formula & symmetry & system & theory & cell volume per atom [Å³/atom] & observed \\
\hline
Mg2HgSe3 & Cc & - & HSEsol & 27 & - \\
CaCu5-type Cu5Y & P6/mmm & - & r²SCAN & 15 & volume = 14.76 Å³/atom (diffraction) \\
Te3Zr & P21/m & - & r2SCAN+D4 & 30 & volume = 28.95 Å³/atom (293 K, diffraction) \\
Ag8Cu8Hg8CrGe7S32 & I-4 & - & r²SCAN & 21 & - \\
Al10MgO16 & R3m & - & HSE06 & 9 & - \\
Br16Ge5Mn3 & C2/m & - & r²SCAN & 30 & - \\
ordered Ba0.75Sr0.25Zr0.0625Ti0.9375O3 & R3m & - & r2SCANh & 13 & - \\
Fe3Ga2Tc4 & P-1 & NSP calculation & r²SCAN & 13 & - \\
Pd4W & R-3m & - & r2SCAN+rVV10 & 15 & - \\
CdCuF4 & I4/mcm & - & r2SCAN+U+rVV10 & 12 & volume = 12.21 Å³/atom (293 K, diffraction) \\
DyNd3 & P63/mmc & - & r2SCAN+rVV10 & 35 & - \\
AlN2Zr4 & Cmcm & - & r²SCAN & 16 & - \\